Computed values

[HSEsol] SiAs (Pnnm), at 8 GPa: cell volume per atom = 17.9 A^3/atom
[r2SCAN+D3(BJ)] C4H10N4S2 (P21/c): cell volume per atom = 9.7 A^3/atom
[DFT (r2SCAN)] Ru2CoNi2Al3 (R3m), +3% [1-100] uniaxial strain: cell volume per atom = 12.6 A^3/atom
[r2SCAN+rVV10] FeGaAl (I4mm), at 8 GPa: cell volume per atom = 11.9 A^3/atom
[HISS] Fe2Te3O12 (P21/c) (remark: not the ground state): cell volume per atom = 15.4 A^3/atom
[PET-MAD-S 1.6 (machine-learned potential)] NbRu4Al3 (Cmmm), +1.6% biaxial strain parallel to (100): cell volume per atom = 14.3 A^3/atom
[PET-OMat-S+D3(BJ) (machine-learned potential)] CHF3 (P63), at 3 GPa: cell volume per atom = 10.2 A^3/atom
[DFT (r2SCAN)] CaZrSiGeO7 (P1): cell volume per atom = 13.0 A^3/atom
[hybrid DFT (HSE06)] Mg5BeNiO8 (Immm): cell volume per atom = 9.1 A^3/atom
[rev-vdW-DF2] Sb7PS12 (Pm): cell volume per atom = 23.8 A^3/atom
[PET-OMat-S (machine-learned potential)] LaGaO3 (Imma): cell volume per atom = 12.2 A^3/atom; vs experiment: LaGaO3 (Pnma): volume = 11.78 Å³/atom (diffraction)
[r2SCAN+SOC] AgAlS2 (Pna21), -1.5% [001] uniaxial strain: cell volume per atom = 21.2 A^3/atom; vs experiment: unstrained AgAlS2 (P3m1): volume = 18.14 Å³/atom (diffraction)